With r2SCAN, we obtain for KLaHf2O6 (Fm-3m) (at 3 GPa) a volume of 13.7 Å³ per atom.

Calculations on ordered LaCl₁.₅I₁.₅ (Amm2, orthorhombic) (under uniaxial strain of -1.5% in the [100] direction) with PBE+D3(BJ) yield a lattice constant a of 9.309 Å, a lattice constant b of 4.338 Å, a lattice constant c of 12.35 Å, a density of 5.094 g/cm³, a mean distance to the nearest neighbour of 3.031 Å and a shortest distance from I to its first shell of neighbours of 3.267 Å.

With SCAN, we obtain for In₅AlP₆ (P4̄m2, tetragonal) a calculated band gap of 1.33 eV.

In experiments on SiO2 (P3221), the volume is 12.56 Å³/atom (298 K, diffraction). Calculations on SiO₂ (silica) (C2, monoclinic) with MACE-MPA-0 (machine-learned potential) yield a volume of 17.5 Å³ per atom.